First-principles data

GaScNa2S4 (I-4) by r²SCAN+D3(BJ) (remark: doubtful) → harmonic mean of the directional hole effective masses 3.167 mₑ
KCsH2I4 (I422), fixed CsRbH2I4 cell by DFT (PBEsol) (remark: without LO-TO splitting) → maximum zone-center phonon frequency (no LO-TO splitting) 888 1/cm
1T-HfS2 (P-3m1), (0001) biaxial strain, ε = +1% by PET-OMat-S+D3(BJ) (machine-learned potential) (remark: without LO-TO splitting) → maximum zone-center phonon frequency (no LO-TO splitting) 333 1/cm; vs experiment: unstrained HfS2 (P-3m1): highest zone-centre phonon = 338 cm⁻¹ (Raman at room temperature)
NiBaO3 (P63mc), -3% [11-20] uniaxial strain by DFT (PBEsol) → average volume per atom 12.7 A^3/atom; vs experiment: unstrained NiBaO3 (P63mc): volume = 13.20 Å³/atom (diffraction)
Mo3Rh2Co (P-6m2) by DFT (r2SCAN) → a-axis length 2.731 Å, lattice parameter c 13.09 Å, mass per unit volume 10.85 g/cm3, average nearest-neighbour interatomic distance 2.674 Å, shortest Rh–neighbor distance in the first coordination shell 2.726 Å, longest Rh–neighbour distance in the first coordination sphere 2.731 Å
ZnAg2SiSe4 (Pc) by DFT (r2SCAN) → modulus of rigidity (Hill average) 17.44 GPa, E_VRH 47.45 GPa, highest Γ-point phonon frequency of the simulation cell 411.4 1/cm, ν_VRH 0.360, longitudinal wave speed cL in a polycrystal 3.856 km s⁻¹, polycrystalline transverse sound velocity 1.803 km s⁻¹
Ta2GeSi3 (Amm2) by PET-MAD-S 1.6 (machine-learned potential) → average volume per atom 14.7 A^3/atom
gamma-MoC, (10-10) biaxial strain, ε = +2% by DFT (LDA) → D(E) averaged from about 0.2 eV below to about 0.2 eV above EF 0.217 states/eV per atom, Fermi velocity averaged over the Fermi surface 5.457 10⁵ m/s, strain-induced change in total energy 20.50 meV/atom, mean in-plane normal stress in the tension-positive convention 15.99 GPa